DFT results

lithium copper phosphide Li2CuP in #194, cadmium substitutional on lithium (Cd_Li), 1 of 16 replaced / DFT-PBEsol / average DOS within approximately ±0.4 eV of the Fermi level 0.099 states/eV per atom
Fe2TeSO8F2 in C2 / DFT-PBEsol (remark: not the ground state) / magnetization M 0.7 μB/atom
sodium bismuth sulfide in #166, (11-20) surface plane, d_slab = 16.3 Å / rSCAN / conduction band minimum below the vacuum level 3.1 eV
β1-AlCu3 in #225, (110) surface plane, d_slab = 6.2 Å / PET-MAD-S 1.6 (machine-learned potential) / γ_surf 1.6 J/m^2
As4S3Se3, sheet / PBE+D3(BJ) (remark: doubtful) / valence band maximum below the vacuum level 5.3 eV
zirconium titanium nitride ZrTiN2 in #123, (110) surface plane, d_slab = 11.0 Å / DFT-PBEsol / γ_surf 1.5 J/m^2
WSe2, sheet / DFT-HSE06 / conduction band minimum below the vacuum level 3.2 eV
hafnium tantalum niobium carbide HfTaNbC3 in #44, (010) surface plane, d_slab = 4.5 Å / DFT-PBEsol / average DOS within approximately ±0.2 eV of the Fermi level 0.370 states/eV per atom
stishovite (silica), (100) surface plane, d_slab = 6.3 Å / PBEsol+D3(BJ) / computed bandgap energy 4.7 eV [expt.: bulk SiO2 (P42/mnm): optical gap = 8.75 eV (single crystal, 290 K, optical absorption threshold)]
tantalum niobium oxide TaNb3O10 in #8 / SevenNet-l3i5 (machine-learned potential) (remark: doubtful: the cell and its end members may not have kept one structure) / mixing energy relative to Ta2O5 and Nb2O5 in the Cmmm structure -0.703 meV atom⁻¹
cobalt nickel germanide CoNiGe2 in #31, (010) surface plane, d_slab = 16.0 Å / DFT-PBE / average DOS within approximately ±0.2 eV of the Fermi level 0.687 states/eV per atom
fcc silver, (111) surface plane, d_slab = 9.6 Å / DFT-PBEsol / average DOS within approximately ±0.2 eV of the Fermi level 0.312 states/eV per atom
magnesium tin zinc oxide Mg2SnZnO4 in #107, (110) surface plane, d_slab = 4.3 Å / DFT-PBE (remark: doubtful: it includes the strain energy of another functional's geometry) / γ_surf 0.5 J/m^2
CdAgZn2 in Fm-3m / DFT-PBE (remark: doubtful: it includes the strain energy of another functional's geometry) / mixing energy relative to AgZn and CdZn in the Pm-3m structure 3.191 meV atom⁻¹
GeO4Sn in #14 / rigid-ion Morse (force field) / mean atomic volume 11 A^3/atom
rhodium, (111)-oriented slab, ≈11-Å-thick layer / WC / average DOS within approximately ±0.2 eV of the Fermi level 1.436 states/eV per atom
Ni4AgCuSb2 in P4/mmm / PET-OMat-S (machine-learned potential) / mean atomic volume 14 A^3/atom
tungsten molybdenum nitride WMoN2 in #156, neutral molybdenum vacancy defect (Vac_Mo) (site 2 of 2), 32-atom host supercell, chemical potentials taken from the elemental phases / MACE-MPA-0 (machine-learned potential) (remark: doubtful) / defect formation enthalpy ΔH_f 0.1 eV
C5Ge in #156, (11-20) surface plane, d_slab = 5.5 Å / HSE03 / conduction band minimum below the vacuum level 4.9 eV
indium copper gallium oxide InCuGa2O4 in #187, phosphorus substitutional on oxygen (P_O) (next to 1 Cu and 3 Ga), 1 of 16 replaced / DFT-PBEsol / lattice parameter a 3.009 Å / cell length c 12.48 Å / mean distance between the dopant and its 4 nearest neighbours 2.210 Å / per-atom volume change ΔV/V_0 4.014 %
rutile hafnium oxide in #136 / DFT-PBEsol / lattice parameter a 4.830 Å / cell length c 3.210 Å / ρ 9.335 g/cm³ / ⟨d_NN⟩ 2.084 Å / shortest interatomic distance 2.084 Å [expt.: HfO2 (tetragonal, P42/nmc): density = 10.01 g/cm³ (theoretical density)]
zinc blende indium phosphide in #216, (110) surface plane, d_slab = 10.4 Å / HSE06@PBE / computed smallest direct gap 1.825 eV [expt.: bulk InP (cubic (-43m), F-43m): band gap = 1.35 eV]
cerium yttrium oxide Ce2YO3 in #164, lutetium substitutional on yttrium (Lu_Y), 1 of 4 replaced / DFT-r2SCAN / substitution energy 0.1 eV
molybdenum sulfide selenide in #164, antimony substitutional on selenium (Sb_Se) (site 1 of 2), 25% Sb substitution / r2SCAN+D3(BJ) / computed HOMO-LUMO energy gap ΔE_HL 0.000 eV
cubic antiperovskite trisodium oxybromide, sulfur substitutional on bromine (S_Br), 1 of 8 replaced / DFT-PBE / lattice parameter a 4.597 Å / mean distance between the dopant and its 12 nearest neighbours 3.127 Å / per-atom volume change ΔV/V_0 -0.869 %
GaGe2SbSe3Te2 in #156 / MACE-MPA-0 (machine-learned potential) (remark: doubtful: it includes the strain energy of another functional's geometry) / formation energy from the elements -0.2 eV per atom
molybdenum diselenide in #11, nanosheet, 2-layer stack / r2SCAN+D3(BJ) / ⟨d_NN⟩ 2.535 Å / vertical height h between the lowest and highest atoms 10.15 Å / mean interlayer d-spacing 6.435 Å
Cu2MnSn intermetallic in #63, (001) surface plane, d_slab = 6.5 Å / DFT-r2SCAN / magnetization M 1.0 μB/atom
cobalt nickel silicide CoNi2Si6 in #164, (11-20) surface plane, d_slab = 5.6 Å / DFT-PBE / electron work function 4.8 eV
bcc Fe in Im-3m / WC / magnetization M 2.1 μB/atom [expt.: saturation moment per atom = 2.2 μB (bcc, 0 K)]
rock salt titanium carbide, oxygen substitutional on carbon (O_C), 1 of 16 replaced / DFT-r2SCAN / substitution energy -4.5 eV
Ge7Si5 in P1 / GFN1-xTB (tight binding) / computed largest eigenvalue gap in the neighborhood of the Fermi level 0.256 eV / computed HOMO-LUMO energy gap ΔE_HL 0.256 eV